First-principles data

With r2SCAN, we obtain for PuGa4 in Imma a mean atomic volume of 18.9 A^3/atom. With r2SCAN, we obtain for columbium carbide in P63/mmc, hexagonal a mean atomic volume of 11.2 A^3/atom. Experimentally, NbC (Fm-3m) has a volume of 11.16 Å³/atom (diffraction). With r2SCAN, we obtain for Nb2RhTe4 in C2/m, monoclinic a mean atomic volume of 23.3 A^3/atom. With r2SCAN, we obtain for Mg2MoRu in P4mm, tetragonal a mean atomic volume of 17.0 A^3/atom. Calculations on Pt14CuGa in Amm2, orthorhombic with r2SCAN yield a mean atomic volume of 15.0 A^3/atom. With r2SCAN+rVV10, we obtain for Cs2Zr7CCl18 in R-3, rhombohedral a mean atomic volume of 24.5 A^3/atom. Calculations on LiSnAsF6 in P3, trigonal with r2SCAN+rVV10 yield a mean atomic volume of 14.8 A^3/atom. With r2SCAN, we obtain for Ba2AgSn3 in Fmmm, orthorhombic a mean atomic volume of 34.1 A^3/atom. With r2SCAN, we obtain for U2In3Sn3 in Pmmm a mean atomic volume of 25.3 A^3/atom. With r2SCAN, we obtain for Ag3(NO3)2(SCN) in P-1, triclinic a mean atomic volume of 13.8 A^3/atom. Measurements on Ag3(NO3)2(SCN) (P-1) find a volume of 14.09 Å³/atom (293 K, diffraction). With r2SCAN, we obtain for La2Pt5Zn3 in Ibam, orthorhombic a mean atomic volume of 19.3 A^3/atom. Calculations on KAu3S2 in P-3m1, trigonal with r2SCAN+rVV10 yield a mean atomic volume of 25.4 A^3/atom. With r2SCAN, we obtain for U2ScB6C3 in P6/mmm a mean atomic volume of 10.6 A^3/atom. With r2SCAN, we obtain for ZrNiPdAl in P-3m1, trigonal a mean atomic volume of 15.8 A^3/atom. Calculations on W2CoPt8 in C2/m, monoclinic with r2SCAN yield a mean atomic volume of 15.0 A^3/atom. Calculations on SrTaON2 in C2/m, monoclinic with r2SCAN yield a mean atomic volume of 15.9 A^3/atom.